| Crystal | Space group | Case | Functional | Remark | Result | measured |
|---|---|---|---|---|---|---|
| PTeAsSe2 | - | sheet, +3% uniaxial strain in its plane, at right angles to a shortest lattice vector | LAK | doubtful | E_vac − E_CBM 4.53 eV | - |
| indium sulfide | I41/amd | - | PET-MAD-S 1.6 (machine-learned potential) | - | formation energy -0.79 eV atom⁻¹ | formation enthalpy -356 kJ/mol |
| AuBO2 | R-3m | - | revPBE | - | avg. Fermi velocity v_F 2.627 10⁵ m/s | - |
| Au3KS2 | C2/m | - | PBE | - | volume 28.3 Å^3/atom | - |
| tetragonal hafnium oxide | - | - | PBE | - | volume 11.4 Å^3/atom | HfO2 (P21/c): volume 11.53 Å³/atom (diffraction) |
| NaTlTe2 | I-4m2 | - | r2SCAN | - | formation energy -0.37 eV atom⁻¹ | - |
| ScGaS3 | P3m1 | - | GW (G0W0@PBEsol) | - | calculated E_g^dir 2.413 eV | - |
| Cr7Ta6 | R-3m | - | MACE-MPA-0 (machine-learned potential) | - | formation energy -0.07 eV atom⁻¹ | - |
| Ba2ZrTiO6 | P4mm | started as P4mm | HSE06 | - | calculated electronic band gap 3.85 eV | Ba2ZrTiO6 (alloy, Pm-3m): band gap 3.3 eV (diffuse reflectance) |
| SnTiS4 | - | sheet, +4.8% biaxial strain in its plane | r2SCAN | - | ionization potential (IP) 6.86 eV | - |
| BaFe2S4 | P6322 | +2% uniaxial strain along [11-20] | PBEsol | - | volume 24.8 Å^3/atom | - |
| MoW2S9 | Cmmm | - | PBEsol | - | volume 27.3 Å^3/atom | - |